Computed values

| formula | space group | system | measured | theory | remark | result |
|---|---|---|---|---|---|---|
| Nb2CoIrPb2 | P-4m2 | - | - | DFT (LDA) | doubtful | mh* (harmonic average over directions) 0.362 m₀ |
| ZrTi2Se6 | C2/m | - | - | r²SCAN+D3(BJ) | - | formation energy from the elements -1.37 eV atom⁻¹ |
| Zr5Ge3 | #69 | Ga replacing Ge (9-fold site), sublattice concentration 1/12 | - | r²SCAN+SOC | - | DOS within ~0.4 eV of EF 0.874 states/eV per atom |
| PdNi2Si4 | R-3m | Al substituting for Si (9-fold site), 1 in 16 | - | r²SCAN+SOC | doubtful: it includes the strain energy of another functional's geometry | substitutional energy -0.42 eV |
| IrNiCu2Al4 | #35 | neutral antisite Ir on the Cu sublattice, 32-atom simulation cell | - | DFT-r2SCAN | - | mean outward relaxation of the nearest neighbours around the defect 0.030 Å; max. displacement of host atoms 0.139 Å |
| delafossite silver indium oxide | - | Fe replacing In, 14.3% Fe doping | undoped AgInO2 (R-3m): optical gap = 1.9 eV (optical onset) | TPSS | - | computed largest Eg near the Fermi energy 0.504 eV; computed gap between the highest occupied and lowest unoccupied levels 0.000 eV |
| Fe5Al4Si | #123 | (101) surface plane, 5.5 Å thin film | - | PBEsol+DMFT | - | highest long-lived on-site d-electron moment in the paramagnetic (PM) phase 2.483 μB; max. d-shell μ_inst 2.701 μB |
| HfTaGe | #129 | (100) surface plane, 9.5 Å thin film | - | HISS+SOC | - | DOS within ~0.2 eV of EF 0.589 states/eV per atom |